As measured, CuInSeS (alloy, I-42d) has a band gap of 1.2 eV. HSE06 hybrid DFT gives CuInSeS (space group I212121) a theoretical least direct gap of 1.01 eV.
r2SCAN meta-GGA predicts that Gd2CF (space group R-3m, #166) (remark: the magnetic order is undecided) has a net moment of 3.64 μB/atom.
r²SCAN+rVV10 predicts that the (21-30) Ba3MgTe2S3 surface (space group P63/mcm, #193) has a surface energy of 0.46 J/m2.
r2SCAN meta-GGA gives the (210) surface of BaAuBi (space group F-43m) (remark: perhaps lowered by a distortion) a surface energy of 0.41 J/m2.
VASP (PBEsol) gives Ru (10-11) twin with Be and P a work of separation of 4.96 J/m², an embrittling potency of 1.05 eV per solute and a boundary expansion of 0.739 Å.
r2SCAN meta-GGA predicts that Y5AgSn2 (space group Cmcm) has a net moment of 0.05 μB/atom.
HSE06 with charged-cell correction predicts that 4H-SiC, doped with 10^20.1 cm⁻³ Al, grown at 2200 °C with anion share 1 has an acceptor level of 0.213 eV.
VASP (PBEsol) gives WS2, doped with 10^20.4 cm⁻³ Nb, grown at 700 °C with anion share 0.85 a log10 of the holes per cm³ of 20.40 and a supersaturation of -0.184 eV.
r2SCAN meta-GGA predicts that NaBaH3 (space group Imma, #74) has an energy of formation of -0.47 eV/atom.
r2SCAN meta-GGA predicts that Si: silicon with 1 Cu, 1 Si and 2 H added, in charge state +1, structure 04d5fa has an energy from the start of -0.87 eV.
r2SCAN meta-GGA predicts that Gd2Co3P4 (space group P-4m2) has a density of 7.51 g/cm³, an energy above competing phases of 52 meV/atom, a cohesive energy of 4.99 eV/atom and a states at Fermi level of 0.36 per eV per atom.
DFT-LDA predicts that Ti5CuSn3 (space group P63/mcm, #193) has an energy of formation of -0.42 eV/atom.
vdW-DF3-opt2 gives BaAs4O6Te (space group P6/mmm, #191) a density of 5.38 g/cm³ and an energy above competing phases of 8 meV/atom.
HSE (33% exact exchange) with PBEsol spin-orbit shift predicts that zinc-doped GaAs containing 35 mol% AlAs, with a dopant concentration of 10^18.4 cm⁻³, after growth in 10^−1 bar of hydrogen at 800 °C and anion share 0.6 followed by annealing at 400 °C has an acceptor level of 0.0521 eV.
r2SCAN meta-GGA gives HfNF (space group R-3m, #166) a volume of 11.5 Å³/atom.
VASP (PBEsol) predicts that Be-doped Ru (10-12) twin boundary has a work of separation of 6.18 J/m², an embrittling potency of 0.296 eV per solute, a segregation energy of the least bound solute of -1.19 eV and a boundary expansion of 0.310 Å.